| formula | symmetry | system | functional | remark | highest Γ-point phonon frequency [cm-1] | experimental value |
|---|---|---|---|---|---|---|
| Zr6PtSb2 | P-62m | +3.6% biaxial strain in the (11-20) plane, other dimensions held | SevenNet-l3i5 (machine-learned potential) | without LO-TO splitting | 185 | - |
| KCdClBr2 | P21/m | - | MACE-MPA-0 (machine-learned potential) | doubtful: it relaxed to a cell whose proportions differ from the given one's by over 8%; without LO-TO splitting | 227 | - |
| Mg₂CoPtCu₄ | I4/mmm, No. 139 | - | DFT-PBEsol | not the ground state; without LO-TO splitting | 346 | - |
| B2 TiRu | Pm3̄m, No. 221 | +6.75% shear strain between [001] and [110] | DFT-r2SCAN | without LO-TO splitting | 248 | - |
| YInO₃ | Pnma, No. 62 | +1.5% biaxial strain in the (001) plane | DFT-HSE06 | without LO-TO splitting | 629 | unstrained YInO3 (P63cm): highest zone-centre phonon = 611 cm⁻¹ (powder, 295 K, Raman) |
| HfIrAl | F4̄3m, No. 216 | - | DFT-PBEsol | without LO-TO splitting | 253 | - |
| TaNb2 | Cmcm | - | DFT-PBEsol | without LO-TO splitting | 204 | - |
| ScZrGa4 | F-43m | - | MACE-MPA-0 (machine-learned potential) | without LO-TO splitting | 273 | - |